Simulation summary

Formula, Space group, Functional, Volume [Å³/atom], lab value
In6Al5GaS6Se6, P31m, PBE+D3(BJ), 25.1, -
BaSrO2, No. 123, PBE+D3(BJ), 19.5, -
WMoS2Se2, No. 6, r2SCAN+rVV10, 19.4, -
RhCuAl2, No. 12, PET-MAD-S 1.6 (machine-learned potential), 13.6, -
Sr2InPO6, Fm-3m, PET-OMat-S (machine-learned potential), 11.8, -
In2Al2P3As, No. 25, PET-OMat-S (machine-learned potential), 24.1, -
MgO, No. 225, PBEsol, 9.5, volume = 9.34 Å³/atom (diffraction)
Sc2AlInN4, No. 65, SCAN, 11.0, -
CoSnO3, No. 155, PBEsol, 11.2, -
Al4As3Sb, No. 38, PBEsol, 24.4, -
W2MoSiGe5, No. 5, PBEsol, 14.6, -
Na2TaNbO6, No. 146, MACE-MPA-0+D3(BJ) (machine-learned potential), 12.1, -
TeSe8, No. 1, PBE, 30.0, -
AlInPAs, No. 8, GFN1-xTB (tight binding), 23.7, -
Sn2GeS3Se3, No. 157, PET-MAD-S 1.6+D3(BJ) (machine-learned potential), 23.5, -
rock salt CaO, -, MACE-MPA-0+D3(BJ) (machine-learned potential), 13.7, "volume = 13.97 Å³/atom (293 K, diffraction)"